Relaxed structures from a DFT study of interstitial Cr in BN (P63/mmc)

They can include metastable forms and reference structures, such as a clean host or a free molecule. Learned potentials proposed many of the starting structures, and made any amorphous part.

A periodic cell (B48CrN48, charge +4), relaxed in r2SCAN+rVV10 with forces of up to 0.37 eV/Å left:
97
Lattice="3.7508 -6.4965 6.5286 -7.5016 0 6.5286 -5.001 -8.662 0" pbc="T T T"
N -6.235 -7.952 1.588
N -3.769 -7.948 1.634
B -2.477 -7.205 1.614
N -2.503 -5.776 1.625
B -1.244 -5.056 1.61
N -1.249 -3.608 1.62
B 0.001 -2.917 1.594
N -0.004 -1.423 1.601
N -5.004 -5.761 1.739
B -3.744 -5.042 1.686
N -3.75 -3.608 1.682
B -2.505 -2.9 1.688
B -3.709 -9.405 1.76
B -5 -7.171 1.788
N -2.511 -1.448 1.75
B -1.29 -0.746 1.814
B -8.735 -7.942 4.847
B -7.503 -5.776 4.849
N 1.236 -5.042 4.793
B -3.759 -12.258 4.864
N -2.5 -11.551 4.922
N -5.004 -11.545 4.876
B -7.501 -10.111 4.908
B -5.001 -10.104 4.901
B -2.501 -10.101 4.923
N -8.755 -9.383 4.906
N -6.253 -9.383 4.882
N -3.751 -9.382 4.895
N -1.252 -9.381 4.933
B -6.25 -7.94 4.891
B -3.753 -7.938 4.908
B -1.258 -7.94 4.915
N -7.499 -7.218 4.854
N -5.002 -7.218 4.884
N -2.503 -7.218 4.902
N 0.001 -7.215 4.901
B -4.999 -5.775 4.891
B -2.506 -5.774 4.897
B -0.017 -5.771 4.851
N -6.252 -5.056 4.86
N -3.753 -5.051 4.899
N -1.256 -5.051 4.878
B -6.243 -3.621 4.853
B -3.748 -3.612 4.908
B -1.254 -3.61 4.885
N -5.005 -2.884 4.913
N -2.503 -2.887 4.903
B -4.976 -1.458 4.936
Cr 3.748 -6.496 6.527
B -3.777 -13.697 8.118
N -3.749 -12.272 8.141
B -5.005 -11.543 8.146
B -7.495 -7.216 8.139
B -5.001 -7.217 8.147
N -7.501 -5.775 8.122
N 0.003 -5.774 8.149
B -6.251 -5.056 8.132
B -1.251 -5.046 8.147
N -6.252 -3.607 8.131
N -6.25 -12.269 8.151
B -7.499 -11.547 8.168
B -2.511 -11.535 8.2
N -7.498 -10.105 8.174
N -5 -10.104 8.156
N -2.502 -10.101 8.195
B -8.736 -9.385 8.198
B -6.249 -9.383 8.157
B -3.754 -9.38 8.165
B -1.25 -9.381 8.207
N -8.754 -7.941 8.15
N -6.25 -7.939 8.152
N -3.752 -7.937 8.171
N -1.252 -7.939 8.202
B -2.502 -7.219 8.164
B -0.016 -7.215 8.209
N -5 -5.773 8.16
N -2.498 -5.775 8.172
B -3.749 -5.053 8.153
N -3.748 -3.612 8.177
B -4.993 -2.899 8.187
N -9.99 -10.115 8.256
B -7.462 -14.411 11.241
N -6.241 -13.709 11.306
N -3.749 -9.395 11.313
B -3.753 -7.985 11.263
B -5.044 -5.751 11.29
B -6.247 -12.257 11.368
N -7.503 -11.549 11.436
N -5.003 -11.548 11.374
B -7.51 -10.101 11.445
B -5.009 -10.114 11.367
N -6.25 -9.38 11.428
B -6.277 -7.952 11.436
N -4.984 -7.208 11.415
N -8.749 -13.734 11.452
B -8.753 -12.24 11.459
N -2.518 -7.204 11.465

A periodic cell (B48CrN48, charge +2, net moment 4 μB), relaxed in r2SCAN+rVV10 with forces of up to 0.36 eV/Å left:
97
Lattice="3.7508 -6.4965 6.5286 -7.5016 0 6.5286 -5.001 -8.662 0" pbc="T T T"
B -1.247 -5.051 1.644
N -1.248 -3.6 1.626
B 0.003 -2.905 1.614
N -6.234 -7.941 1.732
N -2.498 -5.77 1.735
N -3.752 -3.607 1.686
B -2.506 -2.894 1.691
N 0.005 -1.415 1.672
B -2.475 -7.204 1.802
N -5.001 -5.763 1.817
B -3.743 -5.043 1.75
N -2.509 -1.447 1.762
B -1.288 -0.736 1.843
B -3.705 -9.389 1.896
N -3.742 -7.934 1.916
B -4.989 -7.178 1.944
N 1.238 -5.044 4.74
B -8.739 -7.937 4.848
N -0.002 -7.216 4.808
B -0.017 -5.773 4.808
B -6.246 -3.615 4.826
B -3.758 -12.261 4.866
N -2.5 -11.552 4.931
N -5.001 -11.543 4.909
B -7.499 -10.103 4.92
B -4.998 -10.1 4.95
N -8.756 -9.378 4.88
N -6.25 -9.379 4.926
N -1.248 -9.384 4.929
B -6.248 -7.936 4.939
B -1.253 -7.939 4.903
N -7.499 -7.215 4.888
N -5 -7.214 4.947
N -2.498 -7.216 4.946
B -7.498 -5.772 4.871
B -4.997 -5.77 4.935
B -2.5 -5.772 4.932
N -6.249 -5.05 4.885
N -3.748 -5.048 4.939
N -1.251 -5.047 4.892
B -3.745 -3.608 4.918
B -1.252 -3.604 4.912
N -5.002 -2.883 4.872
N -2.5 -2.88 4.926
B -4.983 -1.455 4.856
B -2.498 -10.1 4.953
N -3.747 -9.38 4.952
B -3.748 -7.934 4.965
Cr 3.747 -6.495 6.527
N -6.252 -12.276 8.127
B -7.501 -11.552 8.141
B -5.008 -11.548 8.136
N -5.004 -10.108 8.114
B -6.253 -9.385 8.122
B -3.756 -9.386 8.118
N -6.255 -7.941 8.107
N -3.753 -7.943 8.107
B -7.5 -7.218 8.15
B -5.005 -7.222 8.088
B -2.505 -7.221 8.115
N -7.505 -5.773 8.123
N -5.006 -5.776 8.101
N -2.502 -5.777 8.128
B -6.255 -5.056 8.1
B -3.754 -5.057 8.104
B -1.254 -5.053 8.134
N -6.253 -3.604 8.122
N -3.752 -3.614 8.143
B -3.77 -13.701 8.199
N -3.75 -12.273 8.182
B -2.506 -11.541 8.228
N -7.502 -10.11 8.161
N -2.503 -10.107 8.168
B -8.737 -9.384 8.245
B -1.255 -9.385 8.182
N -8.75 -7.941 8.245
N -1.254 -7.941 8.166
B -0.014 -7.219 8.207
N 0.004 -5.777 8.175
B -4.995 -2.896 8.186
N -9.992 -10.113 8.313
B -3.764 -7.978 11.111
N -5.01 -7.222 11.138
B -7.465 -14.421 11.213
N -3.752 -9.393 11.237
B -5.048 -5.768 11.157
N -6.244 -13.709 11.294
B -5.009 -10.114 11.303
N -6.254 -9.387 11.318
B -6.278 -7.953 11.252
N -2.519 -7.216 11.324
N -8.758 -13.741 11.382
B -8.757 -12.252 11.439
B -6.247 -12.262 11.364
N -7.505 -11.557 11.427
N -5.001 -11.55 11.368
B -7.506 -10.105 11.409

A periodic cell (B48CrN48, charge -2), relaxed in r2SCAN+rVV10 with forces of up to 0.45 eV/Å left:
97
Lattice="3.7508 -6.4965 6.5286 -7.5016 0 6.5286 -5.001 -8.662 0" pbc="T T T"
N -4.976 -5.807 1.645
N -3.763 -3.622 1.645
N -1.254 -3.601 1.638
B -0.002 -2.857 1.645
B -3.777 -9.209 1.68
B -4.868 -7.331 1.68
B -3.761 -5.071 1.697
B -1.254 -5.048 1.671
B -2.519 -2.897 1.673
N -2.54 -1.467 1.724
N -6.235 -7.964 1.773
N -2.495 -5.78 1.782
N -0.011 -1.418 1.774
B -1.286 -0.743 1.773
B -2.497 -7.215 2.005
N -3.705 -7.913 2.573
B -3.741 -7.939 4.251
N -3.75 -9.397 4.696
N -5.007 -7.212 4.691
N -2.483 -7.204 4.726
B -4.987 -10.093 4.803
B -2.518 -10.098 4.812
N -6.25 -9.378 4.833
N -1.251 -9.382 4.838
B -6.232 -7.926 4.805
B -1.262 -7.929 4.836
B -5.001 -5.795 4.792
B -2.499 -5.783 4.827
N -3.751 -5.051 4.816
B -3.761 -12.264 4.885
N -5.008 -11.542 4.892
N -2.504 -11.549 4.905
B -7.498 -10.094 4.902
N -7.492 -7.215 4.904
N 0.001 -7.213 4.914
B -7.496 -5.776 4.891
B -0.008 -5.765 4.894
N -6.247 -5.057 4.875
N -1.255 -5.043 4.912
N 1.223 -5.035 4.858
B -6.253 -3.619 4.869
B -3.752 -3.613 4.877
B -1.253 -3.601 4.907
N -5.002 -2.887 4.892
N -2.505 -2.88 4.904
B -5.005 -1.442 4.937
N -8.754 -9.38 4.956
B -8.745 -7.927 4.958
Cr 3.662 -6.555 6.54
N -6.247 -12.274 8.116
N -3.741 -12.29 8.114
B -4.987 -11.561 8.106
B -2.468 -11.588 8.124
B -7.499 -11.544 8.13
N -4.999 -10.113 8.099
N -2.497 -10.126 8.102
B -6.25 -9.385 8.124
B -3.745 -9.395 8.085
B -1.258 -9.394 8.132
N -6.255 -7.937 8.118
N -3.758 -7.946 8.084
N -1.269 -7.946 8.131
B -5.004 -7.214 8.088
B -2.514 -7.219 8.101
N -5.004 -5.765 8.088
N -2.505 -5.771 8.1
N 0.003 -5.784 8.143
B -1.247 -5.058 8.118
B -6.252 -5.032 8.116
B -3.754 -5.038 8.104
N -6.255 -3.586 8.117
N -3.755 -3.591 8.121
B -5.009 -2.835 8.134
B -3.728 -13.736 8.169
N -10.008 -10.064 8.179
N -7.499 -10.101 8.158
B -8.761 -9.378 8.225
B -7.507 -7.211 8.185
B -0.017 -7.231 8.178
N -7.5 -5.764 8.165
N -8.753 -7.928 8.31
N -5.006 -7.221 11.319
N -8.759 -13.719 11.421
N -4.997 -11.55 11.429
B -7.509 -10.106 11.431
B -4.999 -10.113 11.402
N -6.253 -9.385 11.423
N -3.751 -9.413 11.361
B -3.749 -7.964 11.399
B -6.257 -7.94 11.408
N -2.508 -7.221 11.415
B -5.023 -5.76 11.413
N -6.221 -13.697 11.529
B -8.759 -12.274 11.473
B -6.244 -12.275 11.483
N -7.504 -11.551 11.481
B -7.481 -14.424 11.677

A periodic cell (B48CrN48, charge +1, net moment 5 μB), relaxed in r2SCAN+rVV10:
97
Lattice="3.7508 -6.4965 6.5286 -7.5016 0 6.5286 -5.001 -8.662 0" pbc="T T T"
N -2.501 -5.775 1.72
B -1.248 -5.054 1.67
B -3.747 -5.048 1.736
N -3.75 -3.609 1.679
N -1.25 -3.608 1.71
B -2.503 -2.892 1.728
B -2.487 -7.213 1.775
N -5.001 -5.766 1.811
B 0.002 -2.9 1.757
N -2.507 -1.447 1.8
B -3.725 -9.397 1.929
N -6.254 -7.938 1.912
N -3.747 -7.939 1.914
B -4.999 -7.191 1.946
N 0.002 -1.447 1.905
B -1.273 -0.736 1.943
N 1.241 -5.046 4.729
B -3.756 -12.264 4.84
B -8.747 -7.939 4.842
N 0.001 -7.216 4.83
B -0.009 -5.772 4.822
B -6.25 -3.615 4.82
N -5.003 -2.886 4.84
B -4.99 -1.45 4.774
N -5.001 -11.548 4.927
N -2.5 -11.55 4.854
B -7.503 -10.107 4.931
B -2.499 -10.104 4.924
N -8.754 -9.382 4.859
N -1.248 -9.383 4.909
B -1.251 -7.939 4.907
N -7.503 -7.217 4.919
B -7.502 -5.774 4.892
B -5.001 -5.773 4.948
B -2.502 -5.774 4.94
N -6.252 -5.052 4.904
N -3.751 -5.051 4.943
N -1.252 -5.052 4.907
B -3.751 -3.609 4.912
B -1.252 -3.609 4.927
N -2.501 -2.887 4.935
B -5.001 -10.105 4.969
N -6.253 -9.384 4.967
N -3.749 -9.384 4.967
B -6.253 -7.94 4.967
B -3.75 -7.939 4.977
N -5.002 -7.217 4.973
N -2.499 -7.218 4.952
Cr 3.679 -6.485 6.529
N -6.25 -12.27 8.119
B -7.5 -11.548 8.124
B -5.001 -11.547 8.143
N -7.5 -10.104 8.144
N -5 -10.106 8.111
B -6.25 -9.382 8.113
B -3.75 -9.384 8.106
N -6.252 -7.939 8.101
N -3.749 -7.939 8.081
N -1.248 -7.939 8.137
B -7.5 -7.218 8.144
B -5.001 -7.218 8.075
B -2.499 -7.217 8.089
N -7.503 -5.774 8.142
N -5.002 -5.773 8.085
N -2.498 -5.773 8.088
B -6.253 -5.052 8.126
B -3.75 -5.051 8.084
B -1.249 -5.05 8.125
N -3.75 -3.609 8.123
N -3.748 -12.27 8.217
B -2.502 -11.542 8.236
N -2.499 -10.105 8.151
B -8.744 -9.384 8.224
B -1.249 -9.383 8.164
N -8.752 -7.941 8.219
B -0.005 -7.218 8.219
N 0.002 -5.775 8.2
N -6.251 -3.607 8.195
B -4.996 -2.891 8.206
B -3.762 -13.706 8.287
N -9.994 -10.11 8.311
B -7.479 -14.423 11.124
N -8.752 -13.71 11.147
B -3.75 -7.966 11.112
N -5.004 -7.217 11.134
B -5.028 -5.757 11.11
N -3.75 -9.39 11.245
N -2.497 -7.219 11.151
N -6.245 -13.71 11.265
B -8.752 -12.256 11.294
B -6.249 -12.266 11.331
N -7.501 -11.548 11.345
B -5.004 -10.109 11.319
N -6.25 -9.382 11.333
B -6.265 -7.945 11.274
N -5.001 -11.548 11.376
B -7.503 -10.103 11.383

A periodic cell (B48CrN48, charge +2, net moment 4 μB), relaxed in HSE06:
97
Lattice="3.7508 -6.4965 6.5286 -7.5016 0 6.5286 -5.001 -8.662 0" pbc="T T T"
B -1.246 -5.052 1.648
N -1.248 -3.602 1.641
B 0.002 -2.906 1.633
N -6.233 -7.946 1.71
N -2.497 -5.771 1.722
B -3.743 -5.045 1.74
N -3.752 -3.609 1.683
B -2.506 -2.896 1.695
N 0.004 -1.419 1.679
B -2.475 -7.204 1.785
N -5 -5.765 1.794
N -2.51 -1.448 1.756
B -1.287 -0.74 1.834
B -3.708 -9.39 1.883
N -3.742 -7.936 1.888
B -4.987 -7.18 1.894
N 1.24 -5.046 4.749
B -8.739 -7.938 4.847
N -0.003 -7.218 4.82
B -0.015 -5.775 4.811
B -6.246 -3.615 4.834
B -3.757 -12.261 4.86
N -2.499 -11.552 4.912
N -5 -11.545 4.903
B -7.499 -10.106 4.918
B -4.999 -10.102 4.938
B -2.498 -10.101 4.936
N -8.756 -9.38 4.889
N -6.25 -9.381 4.918
N -3.747 -9.382 4.938
N -1.248 -9.384 4.921
B -6.247 -7.937 4.929
B -3.748 -7.936 4.949
B -1.255 -7.94 4.9
N -7.498 -7.216 4.886
N -4.999 -7.214 4.932
N -2.498 -7.216 4.936
B -7.499 -5.772 4.87
B -4.997 -5.77 4.927
B -2.501 -5.772 4.925
N -6.25 -5.05 4.888
N -3.748 -5.047 4.933
N -1.251 -5.05 4.89
B -3.745 -3.608 4.918
B -1.25 -3.607 4.908
N -5.002 -2.882 4.884
N -2.499 -2.883 4.924
B -4.984 -1.454 4.868
Cr 3.75 -6.496 6.527
N -6.254 -12.273 8.13
B -7.503 -11.549 8.145
B -5.007 -11.549 8.136
N -5.004 -10.109 8.12
B -6.252 -9.384 8.128
B -3.756 -9.387 8.127
N -6.254 -7.941 8.117
N -3.754 -7.942 8.121
B -5.005 -7.22 8.104
B -2.506 -7.22 8.125
N -7.505 -5.773 8.133
N -5.006 -5.774 8.116
N -2.503 -5.776 8.136
B -6.255 -5.056 8.117
B -3.754 -5.055 8.115
B -1.254 -5.051 8.136
N -6.254 -3.604 8.141
B -3.769 -13.703 8.187
N -3.751 -12.275 8.171
B -2.507 -11.541 8.22
N -7.502 -10.107 8.164
N -2.503 -10.107 8.165
B -8.737 -9.382 8.242
B -1.254 -9.384 8.184
N -8.75 -7.939 8.233
N -1.254 -7.94 8.168
B -7.498 -7.217 8.153
B -0.014 -7.218 8.208
N 0.003 -5.776 8.166
N -3.753 -3.612 8.15
B -4.996 -2.895 8.193
N -9.993 -10.11 8.303
B -7.466 -14.416 11.221
B -3.766 -7.976 11.16
N -5.011 -7.221 11.165
B -5.045 -5.767 11.17
N -6.243 -13.709 11.299
B -5.01 -10.112 11.313
N -6.256 -9.385 11.331
N -3.752 -9.392 11.26
B -6.278 -7.952 11.268
N -2.52 -7.211 11.345
N -8.757 -13.737 11.375
B -8.755 -12.251 11.421
B -6.247 -12.26 11.359
N -7.505 -11.554 11.413
N -5.001 -11.547 11.37
B -7.507 -10.105 11.405

A periodic cell (B48CrN48, charge +1, net moment 5 μB), relaxed in HSE06:
97
Lattice="3.7508 -6.4965 6.5286 -7.5016 0 6.5286 -5.001 -8.662 0" pbc="T T T"
B -3.783 -9.387 1.48
B -0.03 -2.898 1.483
N -0.02 -1.455 1.53
N -3.768 -7.955 1.59
B -2.52 -7.226 1.578
N -2.518 -5.787 1.641
B -1.269 -5.064 1.595
N -1.27 -3.621 1.591
B -1.272 -0.732 1.621
N -6.27 -7.952 1.661
B -5.021 -7.231 1.657
N -5.019 -5.787 1.692
B -3.768 -5.064 1.683
N -3.769 -3.62 1.689
B -2.519 -2.896 1.651
N -2.519 -1.453 1.654
B -7.514 -10.101 4.837
N -8.764 -9.377 4.828
N -7.515 -7.213 4.849
B -5.015 -5.768 4.839
N -6.265 -5.047 4.825
N -3.762 -5.048 4.835
B -6.267 -3.604 4.823
B -3.763 -3.605 4.816
N -5.014 -2.881 4.817
N -2.511 -2.882 4.835
B -5.014 -1.437 4.823
N -6.264 -9.378 4.881
B -8.764 -7.934 4.857
B -6.265 -7.934 4.867
N -5.014 -7.211 4.881
N -2.513 -7.211 4.948
B -7.514 -5.77 4.853
B -2.513 -5.767 4.878
B -0.015 -5.768 4.935
N -1.261 -5.046 4.887
B -1.263 -3.604 4.886
N -5.012 -11.542 4.971
B -5.021 -10.097 4.98
B -3.768 -7.925 4.968
B -1.264 -7.922 5.014
N -0.014 -7.211 4.952
N 1.238 -5.046 4.993
B -3.779 -12.273 5.067
B 0.003 -10.091 5.119
N -3.773 -9.37 5.073
N -1.26 -9.372 5.137
B -1.252 -12.291 5.195
N -2.515 -11.542 5.207
B -2.531 -10.074 5.206
B -5.047 -2.914 7.768
B -7.498 -11.563 7.921
N -10.021 -10.116 7.871
B -8.76 -9.374 7.91
N -6.285 -3.627 7.886
N -3.769 -3.619 7.874
N -7.514 -10.114 7.952
N -8.77 -7.948 8.037
N -5.02 -5.784 8.043
B -6.275 -5.072 7.997
B -3.768 -5.078 8.001
N -6.267 -12.282 8.061
B -5.015 -11.558 8.145
B -6.259 -9.388 8.075
N -6.269 -7.95 8.102
B -7.517 -7.227 8.078
B -5.018 -7.229 8.118
N -7.52 -5.786 8.086
N -2.521 -5.782 8.107
B -1.267 -5.066 8.114
B -3.77 -13.726 8.197
N -3.77 -12.281 8.204
B -2.519 -11.559 8.229
N -5.021 -10.115 8.154
N -2.52 -10.114 8.226
B -3.769 -9.391 8.197
B -1.268 -9.392 8.227
N -3.77 -7.948 8.177
N -1.27 -7.948 8.209
B -2.519 -7.228 8.173
B -0.019 -7.228 8.197
N -0.02 -5.784 8.18
Cr -9.198 -11.044 9.779
N -6.265 -13.709 11.448
N -5.015 -11.545 11.434
B -5.013 -10.102 11.444
N -3.768 -9.379 11.379
B -3.766 -7.936 11.405
N -5.016 -7.211 11.45
N -2.515 -7.213 11.392
B -7.51 -14.438 11.475
B -6.255 -12.27 11.507
N -6.263 -9.376 11.517
B -6.265 -7.931 11.483
B -5.016 -5.774 11.527
N -8.762 -13.719 11.589
N -7.51 -11.544 11.649

A periodic cell (B48CrN48, charge -1, net moment 3 μB), relaxed in HSE06:
97
Lattice="3.7508 -6.4965 6.5286 -7.5016 0 6.5286 -5.001 -8.662 0" pbc="T T T"
N -3.743 -3.623 1.645
B -3.75 -9.387 1.658
N -6.25 -7.949 1.676
N -3.752 -7.945 1.673
B -5.001 -7.224 1.666
B -2.502 -7.224 1.658
N -5.002 -5.781 1.66
N -2.5 -5.781 1.664
B -3.749 -5.062 1.657
B -1.248 -5.062 1.65
N -1.245 -3.619 1.657
B -2.495 -2.898 1.654
B 0.007 -2.895 1.651
N -2.492 -1.457 1.659
N 0.003 -1.451 1.67
B -1.246 -0.73 1.665
B -3.736 -12.291 4.923
N -4.984 -11.563 4.896
N -2.481 -11.568 4.928
B -7.481 -10.122 4.904
B -4.98 -10.123 4.888
B -2.476 -10.128 4.9
N -8.726 -9.399 4.937
N -6.228 -9.4 4.892
N -3.727 -9.405 4.883
N -1.227 -9.404 4.905
B -6.223 -7.956 4.896
B -3.725 -7.961 4.884
B -1.225 -7.959 4.9
N -7.468 -7.235 4.92
N -4.973 -7.238 4.878
N -2.477 -7.239 4.877
N 0.021 -7.236 4.923
B -7.472 -5.793 4.914
B -4.975 -5.795 4.884
B -2.479 -5.795 4.885
B 0.018 -5.789 4.92
N -6.222 -5.074 4.89
N -3.727 -5.071 4.873
N -1.234 -5.068 4.891
N 1.254 -5.062 4.949
B -6.228 -3.632 4.915
B -3.73 -3.628 4.892
B -1.231 -3.625 4.892
N -4.977 -2.907 4.912
N -2.481 -2.904 4.891
B -8.722 -7.95 4.957
B -4.977 -1.463 4.968
N -6.224 -0.751 5.076
N -3.756 -7.963 7.987
N -5.011 -5.782 8.004
N -2.493 -5.78 7.992
N -6.251 -12.277 8.145
B -7.505 -11.548 8.129
N -5.004 -10.116 8.135
N -2.498 -10.116 8.137
B -6.255 -9.39 8.134
B -3.752 -9.393 8.09
B -1.242 -9.393 8.142
N -6.264 -7.953 8.111
N -1.226 -7.963 8.118
B -7.504 -7.228 8.148
B -5.01 -7.232 8.059
B -2.486 -7.232 8.103
B -6.251 -5.061 8.107
B -1.249 -5.06 8.114
B -3.747 -5.039 8.102
N -6.248 -3.615 8.15
N -3.75 -3.584 8.095
B -4.995 -2.884 8.14
B -3.751 -13.725 8.184
N -3.751 -12.281 8.177
B -5.003 -11.557 8.159
B -2.502 -11.555 8.171
N -10.002 -10.103 8.171
N -7.504 -10.106 8.152
B -8.752 -9.386 8.166
N -8.756 -7.944 8.176
B 0.006 -7.234 8.157
N -7.503 -5.783 8.154
N 0.002 -5.785 8.163
Cr -3.623 -6.396 9.808
B -7.459 -14.443 11.506
N -6.197 -13.717 11.536
B -8.731 -12.291 11.509
B -6.216 -12.29 11.492
N -7.476 -11.571 11.475
N -4.968 -11.567 11.459
B -7.477 -10.13 11.451
B -4.973 -10.128 11.466
N -6.229 -9.409 11.465
N -3.725 -9.419 11.48
B -6.23 -7.963 11.504
B -3.726 -7.972 11.536
B -4.987 -5.787 11.517
N -8.733 -13.726 11.622
N -4.99 -7.249 11.606

A periodic cell (B48CrN48, charge +2, net moment 2 μB), relaxed in HSE06 with forces of up to 0.10 eV/Å left:
97
Lattice="3.7508 -6.4965 6.5286 -7.5016 0 6.5286 -5.001 -8.662 0" pbc="T T T"
Cr -5 -8.663 0.011
N -3.761 -7.956 1.65
B -2.477 -7.211 1.632
N -2.5 -5.781 1.626
B -1.245 -5.059 1.617
N -1.248 -3.61 1.626
B 0.002 -2.916 1.621
N 0.003 -1.431 1.632
N -6.242 -7.951 1.664
B -5.003 -7.183 1.745
N -5.001 -5.764 1.702
B -3.747 -5.049 1.665
N -3.75 -3.613 1.665
B -2.505 -2.899 1.677
N -2.513 -1.453 1.735
B -3.707 -9.41 1.792
B -1.289 -0.742 1.773
N 1.234 -5.043 4.793
B -3.759 -12.257 4.864
N -5.003 -11.545 4.887
N -2.501 -11.548 4.918
B -7.498 -10.108 4.91
B -5.003 -10.103 4.908
B -2.502 -10.099 4.922
N -8.754 -9.382 4.905
N -6.252 -9.383 4.896
N -3.751 -9.383 4.898
N -1.251 -9.383 4.935
B -8.738 -7.939 4.863
B -6.249 -7.939 4.901
B -3.752 -7.938 4.911
B -1.258 -7.94 4.919
N -7.498 -7.217 4.878
N -5.001 -7.218 4.896
N -2.502 -7.218 4.905
N -0.001 -7.219 4.904
B -7.5 -5.774 4.878
B -4.998 -5.775 4.902
B -2.504 -5.775 4.905
B -0.019 -5.775 4.855
N -6.25 -5.055 4.889
N -3.751 -5.052 4.91
N -1.254 -5.051 4.887
B -6.246 -3.62 4.88
B -3.747 -3.612 4.915
B -1.254 -3.608 4.896
N -5.002 -2.885 4.915
N -2.501 -2.886 4.914
B -4.979 -1.457 4.91
N -7.503 -5.778 8.138
B -6.251 -5.062 8.15
B -3.775 -13.704 8.169
N -6.252 -12.273 8.157
N -3.75 -12.275 8.16
B -7.501 -11.552 8.175
B -5.006 -11.549 8.156
B -2.506 -11.541 8.195
N -7.499 -10.109 8.184
N -5.003 -10.109 8.159
N -2.502 -10.106 8.182
B -8.735 -9.385 8.22
B -6.249 -9.385 8.164
B -3.754 -9.387 8.166
B -1.253 -9.387 8.194
N -8.752 -7.942 8.171
N -6.25 -7.942 8.163
N -3.751 -7.944 8.17
N -1.254 -7.943 8.193
B -7.494 -7.221 8.153
B -5 -7.222 8.156
B -2.504 -7.221 8.166
B -0.014 -7.221 8.212
N -5.002 -5.778 8.17
N -2.5 -5.778 8.172
N 0 -5.778 8.169
B -3.75 -5.058 8.161
B -1.255 -5.051 8.161
N -6.252 -3.612 8.158
N -3.75 -3.616 8.184
B -4.994 -2.904 8.211
N -9.986 -10.118 8.285
B -7.465 -14.419 11.31
N -6.241 -13.708 11.344
B -3.75 -7.978 11.338
B -5.046 -5.751 11.291
B -6.248 -12.262 11.4
N -5.003 -11.548 11.41
B -5.006 -10.112 11.412
N -3.751 -9.396 11.376
B -6.276 -7.95 11.447
N -4.993 -7.205 11.433
N -2.511 -7.21 11.417
N -8.756 -13.73 11.451
B -8.755 -12.245 11.459
N -7.505 -11.55 11.452
B -7.508 -10.102 11.459
N -6.253 -9.381 11.452

A periodic cell (B48CrN48, charge +2, net moment 4 μB), relaxed in HSE06:
97
Lattice="3.7508 -6.4965 6.5286 -7.5016 0 6.5286 -5.001 -8.662 0" pbc="T T T"
Cr -5.002 -8.663 0.009
B -1.244 -5.059 1.638
N -1.247 -3.609 1.642
B 0.002 -2.911 1.637
B -2.478 -7.21 1.701
N -2.499 -5.779 1.677
B -3.744 -5.051 1.715
N -3.748 -3.614 1.674
B -2.503 -2.899 1.695
N -0.001 -1.422 1.678
N -3.76 -7.947 1.763
N -5.001 -5.77 1.794
N -2.509 -1.451 1.775
B -3.709 -9.404 1.854
N -6.258 -7.94 1.865
B -5.009 -7.185 1.911
B -1.29 -0.733 1.882
B -8.74 -7.94 4.838
B -0.018 -5.772 4.847
N 1.237 -5.044 4.778
B -6.246 -3.617 4.825
N -5.001 -2.887 4.846
B -4.978 -1.457 4.786
B -3.76 -12.258 4.87
N -2.501 -11.552 4.919
N -5.004 -11.544 4.906
B -7.5 -10.107 4.908
B -5.003 -10.101 4.937
B -2.502 -10.1 4.936
N -8.752 -9.381 4.854
N -6.253 -9.38 4.922
N -3.751 -9.382 4.927
N -1.251 -9.382 4.934
B -6.251 -7.937 4.93
B -3.751 -7.936 4.944
B -1.257 -7.939 4.919
N -7.502 -7.215 4.898
N -5.002 -7.216 4.929
N -2.501 -7.216 4.929
N 0 -7.216 4.877
B -7.502 -5.772 4.887
B -5.001 -5.772 4.924
B -2.505 -5.772 4.925
N -6.253 -5.051 4.893
N -3.753 -5.05 4.927
N -1.255 -5.05 4.899
B -3.748 -3.61 4.903
B -1.255 -3.606 4.91
N -2.502 -2.884 4.916
N -5 -10.111 8.146
B -6.248 -9.388 8.148
B -3.752 -9.389 8.149
N -6.251 -7.944 8.144
N -3.751 -7.945 8.144
B -5.002 -7.224 8.13
B -2.501 -7.224 8.143
N -7.501 -5.778 8.14
N -5.002 -5.779 8.146
B -6.251 -5.061 8.138
B -3.75 -5.059 8.136
N -6.251 -12.276 8.158
N -3.752 -12.273 8.229
B -7.498 -11.554 8.163
B -5.005 -11.55 8.171
B -2.507 -11.544 8.249
N -7.498 -10.111 8.175
N -2.5 -10.11 8.181
B -8.735 -9.388 8.227
B -1.251 -9.389 8.187
N -8.752 -7.945 8.198
N -1.251 -7.946 8.176
B -7.496 -7.222 8.155
B -0.013 -7.221 8.237
N -2.5 -5.78 8.152
N -0.001 -5.779 8.221
B -1.253 -5.054 8.166
N -6.252 -3.609 8.156
N -3.749 -3.616 8.168
B -4.993 -2.902 8.205
B -3.775 -13.703 8.288
N -9.99 -10.116 8.297
B -7.463 -14.428 11.193
B -3.744 -7.976 11.164
N -2.495 -7.221 11.21
B -5.044 -5.756 11.222
N -6.244 -13.709 11.3
N -3.752 -9.39 11.28
N -4.993 -7.213 11.312
N -8.752 -13.739 11.397
B -6.25 -12.262 11.38
B -8.754 -12.249 11.438
N -7.506 -11.551 11.433
N -5.005 -11.546 11.401
B -7.509 -10.102 11.437
B -5.009 -10.11 11.36
N -6.254 -9.382 11.398
B -6.275 -7.95 11.374
